Calculated properties

- MoSSe, 2D form: DFT-PBEsol lattice constant a 3.203 Å, mean distance to the nearest neighbour 2.435 Å, height between the outermost atoms 3.225 Å, shortest distance from Se to its first shell of neighbours 2.512 Å, longest distance from Se to its first shell of neighbours 2.512 Å
- Sn$_{2}$GeSi$_{2}$ [R3m, no. 160], -1% biaxial strain parallel to (0001): DFT-PBEsol lattice constant a 4.152 Å, lattice constant c 51.67 Å, density 4.731 g/cm³, mean distance to the nearest neighbour 2.517 Å, shortest distance from Ge to its first shell of neighbours 2.385 Å, longest distance from Ge to its first shell of neighbours 2.654 Å
- GeSiO$_{4}$ [P-6m2, no. 187]: DFT-PBEsol (remark: doubtful) lattice constant a 5.474 Å, lattice constant c 8.938 Å
- tetragonal SrTiO$_{3}$, -1.2% biaxial strain parallel to (001): DFT-PBE lattice constant a 5.497 Å, lattice constant c 7.971 Å, density 5.060 g/cm³, mean distance to the nearest neighbour 2.099 Å, shortest distance from Sr to its first shell of neighbours 2.637 Å, longest distance from Sr to its first shell of neighbours 2.939 Å; vs measured: unstrained SrTiO3 (cubic, Pm-3m): density 5.11 g/cm³; unstrained SrTiO3 (tetragonal, I4/mcm): a = 5.51, c = 7.798 Å (below 105 K)
- alpha′-NaV$_{2}$O$_{5}$: DFT-r2SCAN lattice constant a 3.588 Å, lattice constant b 11.27 Å, lattice constant c 4.819 Å, density 3.493 g/cm³, mean distance to the nearest neighbour 1.813 Å; vs measured: a = 3.611 Å (X-ray diffraction, on the paper's own axes); NaV2O5 (α', Pmn21): density 3.42 g/cm³ (directly measured density)
- CdTi$_{2}$SnO$_{6}$ [R3, no. 146]: DFT-PBEsol lattice constant a 5.270 Å, lattice constant c 15.40 Å, density 5.689 g/cm³, mean distance to the nearest neighbour 1.966 Å, shortest distance from Ti to its first shell of neighbours 1.889 Å, longest distance from Ti to its first shell of neighbours 2.084 Å
- D023 ZrAl$_{3}$, at 2.5 gigapascals: DFT-r2SCAN lattice constant a 3.971 Å, lattice constant c 17.08 Å, density 4.247 g/cm³, mean distance to the nearest neighbour 2.809 Å, shortest distance from Al to its first shell of neighbours 2.808 Å, longest distance from Al to its first shell of neighbours 2.992 Å; vs measured: ZrAl3 (tetragonal, I4/mmm) at ambient pressure: density 4.1 g/cm³; ZrAl3 (tetragonal, I4/mmm) at ambient pressure: a = 4.01, c = 17.32 Å
- ScMn$_{5}$Sn$_{2}$C$_{2}$ [I4/mmm, no. 139], -1.5% biaxial strain parallel to (110): DFT-PBE lattice constant a 5.770 Å, lattice constant c 8.446 Å, density 6.867 g/cm³, mean distance to the nearest neighbour 2.218 Å, shortest distance from Mn to its first shell of neighbours 2.008 Å, longest distance from Mn to its first shell of neighbours 2.076 Å
- 3R-TaS2 [R3m], at 2 GPa: r²SCAN+D3(BJ) lattice constant a 3.301 Å, lattice constant c 17.80 Å, density 7.268 g/cm³, mean distance to the nearest neighbour 2.458 Å, shortest distance from Ta to its first shell of neighbours 2.457 Å, longest distance from Ta to its first shell of neighbours 2.461 Å; vs measured: TaS2 (3R, R3m) at ambient pressure: a = 3.32, c = 17.9 Å; TaS2 (trigonal) at ambient pressure: density 7.1 g/cm³ (powder, pyknometric)
- Ba2ZrPbO6 [P4/mmm], +1% uniaxial strain along [110]: DFT-PBEsol lattice constant a 4.256 Å, lattice constant c 8.425 Å, density 7.282 g/cm³, mean distance to the nearest neighbour 2.278 Å, shortest distance from O to its first shell of neighbours 2.058 Å, longest distance from O to its first shell of neighbours 2.155 Å
- Bi$_{2}$RuFeO$_{6}$ [R3, no. 146], -2.4% biaxial strain parallel to (0001): DFT-PBEsol lattice constant a 5.483 Å, lattice constant c 13.92 Å, density 9.219 g/cm³, mean distance to the nearest neighbour 2.052 Å, shortest distance from Bi to its first shell of neighbours 2.326 Å, longest distance from Bi to its first shell of neighbours 2.400 Å
- 1T-PtSe$_{2}$ [P-3m1, no. 164], at 1 gigapascals: PBE+D3(BJ) lattice constant a 3.766 Å, lattice constant c 4.759 Å, density 10.03 g/cm³, mean distance to the nearest neighbour 2.522 Å, shortest distance from Pt to its first shell of neighbours 2.522 Å, longest distance from Pt to its first shell of neighbours 2.522 Å; vs measured: PtSe2 (CdI2 type, P-3m1) at ambient pressure: a = 3.73, c = 5.07 Å (X-ray diffraction); PtSe2 (P-3m1) at ambient pressure: density 9.53 g/cm³
- Sr$_{2}$In$_{2}$GaPb [P3m1, no. 156]: DFT-PBE (remark: doubtful) lattice constant a 4.816 Å, lattice constant c 9.426 Å
- HfZrS3Se [P3m1], +1% uniaxial strain along [0001]: PBE+D3(BJ) lattice constant a 3.640 Å, lattice constant c 11.77 Å, density 5.471 g/cm³, mean distance to the nearest neighbour 2.568 Å, shortest distance from S to its first shell of neighbours 2.543 Å, longest distance from S to its first shell of neighbours 2.546 Å
- Mo₃ReS₄Se₄ [No. 187], biaxial ε_∥ = -1%, (0001) plane: PBE+D3(BJ) lattice constant a 3.196 Å, lattice constant c 24.63 Å, density 6.996 g/cm³, mean distance to the nearest neighbour 2.446 Å, shortest distance from S to its first shell of neighbours 2.390 Å, longest distance from S to its first shell of neighbours 2.402 Å
- CoHfF$_{6}$ [Cmme, no. 67]: PBE+U lattice constant a 7.552 Å, lattice constant b 10.15 Å, lattice constant c 4.935 Å
- rock-salt LaN [Fm-3m]: DFT-PBEsol lattice constant a 5.248 Å, density 7.027 g/cm³, mean distance to the nearest neighbour 2.624 Å, shortest distance from N to its first shell of neighbours 2.624 Å, longest distance from N to its first shell of neighbours 2.624 Å; vs measured: a = 5.3 Å (NaCl type), density 6.9 g/cm³ (cubic, theoretical)
- PbCd4S4Se [I-4m2]: DFT (LDA) lattice constant a 4.165 Å, lattice constant c 30.12 Å, density 5.492 g/cm³, mean distance to the nearest neighbour 2.537 Å
- Ge$_{3}$N$_{4}$ [P31c, no. 159], +1% strain applied along the [0001] axis: DFT-PBE lattice constant a 8.278 Å, lattice constant c 6.060 Å, density 5.059 g/cm³, mean distance to the nearest neighbour 1.853 Å, shortest distance from Ge to its first shell of neighbours 1.848 Å, longest distance from Ge to its first shell of neighbours 1.873 Å; vs measured: unstrained Ge3N4 (α, P31c): a = 8.202, c = 5.941 Å, density 5.25 g/cm³
- cubic double perovskite Ba$_{2}$YNbO$_{6}$: DFT-PBEsol lattice constant a 8.406 Å, density 6.178 g/cm³, mean distance to the nearest neighbour 2.208 Å, shortest distance from Ba to its first shell of neighbours 2.974 Å, longest distance from Ba to its first shell of neighbours 2.974 Å; vs measured: a = 8.436 Å, density 6.11 g/cm³
- TiTaNbCo9 [P4mm]: DFT-PBE lattice constant a 3.615 Å, lattice constant c 10.82 Å, density 10.01 g/cm³, mean distance to the nearest neighbour 2.541 Å, shortest distance from Ta to its first shell of neighbours 2.556 Å, longest distance from Ta to its first shell of neighbours 2.577 Å
- Cu$_{6}$InSn [P4/mmm, no. 123], +0.5% biaxial strain parallel to (001): DFT-PBE lattice constant a 3.889 Å, lattice constant c 7.725 Å, density 8.739 g/cm³, mean distance to the nearest neighbour 2.739 Å, shortest distance from Sn to its first shell of neighbours 2.738 Å, longest distance from Sn to its first shell of neighbours 2.750 Å
- CrMoC$_{2}$ [R-3m, no. 166], -2% biaxial strain parallel to (0001): DFT-PBE lattice constant a 2.972 Å, lattice constant c 14.78 Å, density 7.576 g/cm³, mean distance to the nearest neighbour 2.090 Å, shortest distance from Mo to its first shell of neighbours 2.161 Å, longest distance from Mo to its first shell of neighbours 2.161 Å
- Sn3Si7 [R3m], -2% biaxial strain in the (0001) plane: DFT-PBEsol lattice constant a 3.995 Å, lattice constant c 50.53 Å, density 3.942 g/cm³, mean distance to the nearest neighbour 2.400 Å, shortest distance from Si to its first shell of neighbours 2.322 Å, longest distance from Si to its first shell of neighbours 2.592 Å